DFT (r2SCAN) run on Fe4AlGe [P3m1] finished: ΔH_f = -0.05 eV/atom
DFT (r2SCAN) run on Sc2VCo3 [R-3m] finished: ΔH_f = -0.21 eV/atom
DFT (r2SCAN) run on K2Pd4P3 [I-4m2] finished: ΔH_f = -0.44 eV/atom
DFT (r2SCAN) run on Ca3Pd2Ga2 [Pbcm] finished: ΔH_f = -0.74 eV/atom
DFT (r2SCAN) run on B2 zirconium cobalt, without spin polarization finished: ΔH_f = -0.12 eV/atom; vs lab value: ZrCo (Pm-3m): formation enthalpy -71.6 kJ/mol (298 K, direct synthesis calorimetry)
r2SCAN+rVV10 run on ordered Hg0.8Zn0.2Se [R3m] finished: ΔH_f = -0.33 eV/atom
r2SCAN+rVV10 run on Ba3(AsO4)2 [R-3m] finished: ΔH_f = -2.59 eV/atom; vs lab value: formation enthalpy -819 kcal/mol (298 K)
DFT (r2SCAN) run on MnSn3 [P-1] finished: ΔH_f = 0.10 eV/atom
r2SCAN+U run on Sr2FeUO6 [P2_1/c] finished: ΔH_f = -3.04 eV/atom
r2SCAN+rVV10 run on ScIn2Se2S2 [C2/m], without spin polarization finished: ΔH_f = -1.13 eV/atom
r2SCAN+rVV10 run on Li2SiSe3 [Cc] finished: ΔH_f = -0.99 eV/atom
DFT (r2SCAN) run on BiMg2GaN4 [Pmn2_1] finished: ΔH_f = -0.32 eV/atom
DFT (r2SCAN) run on HfZn4 [Imma] finished: ΔH_f = -0.18 eV/atom
DFT (r2SCAN) run on UIr2Si2 [I4/mmm] finished: ΔH_f = -0.98 eV/atom
r2SCAN+rVV10 run on BeSnAsP [Cc] finished: ΔH_f = -0.28 eV/atom
r2SCANh run on CuTaO3 [R-3c] finished: ΔH_f = -2.27 eV/atom
DFT (r2SCAN) run on ScHfRh2 [Fm-3m] finished: ΔH_f = -1.00 eV/atom
r2SCAN+rVV10 run on LuSc3Mn4Si4 [Pm] finished: ΔH_f = -0.68 eV/atom
DFT (r2SCAN) run on Ni3Si4 [R-3m] finished: ΔH_f = -0.37 eV/atom
hybrid DFT (HSE06) run on Ca6TeS5 [C2/m] finished: ΔH_f = -2.21 eV/atom
DFT (r2SCAN) run on Lu2TiO5 [Ama2] finished: ΔH_f = -3.63 eV/atom
r2SCAN+rVV10 run on orthorhombic silver selenide finished: ΔH_f = -0.12 eV/atom; vs lab value: formation enthalpy -9 kcal/mol (298 K)
r2SCAN+rVV10 run on ScMgSbTe [P6_3mc] finished: ΔH_f = -1.00 eV/atom
HSE06+D3 run on ZnCN2 [I-42d] finished: ΔH_f = -0.09 eV/atom
DFT (r2SCAN) run on BiRhSe [P2_13] finished: ΔH_f = -0.48 eV/atom
DFT (r2SCAN) run on Li3ScIn4 [R-3m] finished: ΔH_f = -0.39 eV/atom
HSE06+D3 run on HfTeSe4 [P2/m] finished: ΔH_f = -0.74 eV/atom
hybrid DFT (HSE06) run on LiLa4GaO8 [Cmmm] finished: ΔH_f = -3.07 eV/atom
hybrid DFT (HSE06) run on Ag2HgGeSe2S2 [Pmn21] finished: ΔH_f = -0.32 eV/atom
DFT (PBEsol) run on zirconium digermanide [Cmcm] finished: ΔH_f = -0.70 eV/atom
DFT (r2SCAN) run on ReMn3As4 [Pm] finished: ΔH_f = -0.28 eV/atom
r2SCAN+rVV10 run on YBiO3 [R3c] finished: ΔH_f = -2.59 eV/atom